ZrNbN2 (No. 123) by r2SCAN (remark: without LO-TO splitting) → highest optical phonon frequency at Γ 518 cm^-1
anhydrite (CaSO4) (Cmcm), -1.6% biaxial strain in the (001) plane by PBEsol (remark: without LO-TO splitting) → highest optical phonon frequency at Γ 1117 cm^-1 [measured: unstrained CaSO4 (Cmcm): highest zone-centre phonon = 1160 cm⁻¹ (Raman)]
Fe6PtNi (No. 123) by EAM (force field) (remark: doubtful: it relaxed to a cell whose proportions differ from the given one's by over 8%; without LO-TO splitting) → highest optical phonon frequency at Γ 321 cm^-1
ordered YIn0.5Ga0.5N2 (No. 160) by PET-OMat-S+D3(BJ) (machine-learned potential) (remark: without LO-TO splitting) → highest optical phonon frequency at Γ 594 cm^-1
Y2HfGeO7 (No. 8) by MACE-MPA-0 (machine-learned potential) (remark: without LO-TO splitting) → highest optical phonon frequency at Γ 791 cm^-1
WMoS3Te (P3m1), -3% biaxial strain in the (0001) plane by PBE+D3(BJ) (remark: without LO-TO splitting) → highest optical phonon frequency at Γ 466 cm^-1
ordered Sn0.375Ge0.375Si0.25 (No. 156) by GFN1-xTB (tight binding) (remark: without LO-TO splitting) → highest optical phonon frequency at Γ 308 cm^-1
YSc2InN4 (I-4m2) by PBEsol (remark: without LO-TO splitting) → highest optical phonon frequency at Γ 508 cm^-1
ordered MgSn0.5Si0.5N2 (No. 82) by PBEsol (remark: without LO-TO splitting) → highest optical phonon frequency at Γ 767 cm^-1
Au2Pb (No. 227) by PBE (remark: without LO-TO splitting) → highest optical phonon frequency at Γ 165 cm^-1
Hf2TiSiO8 (No. 119) by PBEsol (remark: without LO-TO splitting) → highest optical phonon frequency at Γ 962 cm^-1
CaTiO3 (calcium titanate) (No. 99) by SevenNet-l3i5+D3(BJ) (machine-learned potential) (remark: without LO-TO splitting) → highest optical phonon frequency at Γ 639 cm^-1
Hf2Ti2CN3 (No. 25) by MACE-MPA-0 (machine-learned potential) (remark: without LO-TO splitting) → highest optical phonon frequency at Γ 571 cm^-1
In5PAs4 (I-4), +2% biaxial strain in the (001) plane by PBEsol (remark: without LO-TO splitting) → highest optical phonon frequency at Γ 297 cm^-1
Ag2CdGeSe4 (No. 121) by SevenNet-l3i5+D3(BJ) (machine-learned potential) (remark: without LO-TO splitting) → highest optical phonon frequency at Γ 260 cm^-1
zinc-blende BP (F-43m), -1.5% biaxial strain in the (001) plane by GFN1-xTB (tight binding) (remark: without LO-TO splitting) → highest optical phonon frequency at Γ 802 cm^-1 [measured: unstrained BP (zinc blende, F-43m): highest zone-centre phonon = 794 cm⁻¹ (300 K, Raman scattering)]